AgN3O4 (Pbca): theory against experiment

Volume. Experiment gives 12.30 Å³/atom (200 K, diffraction). Calculations give 12.3 Å³/atom with r²SCAN.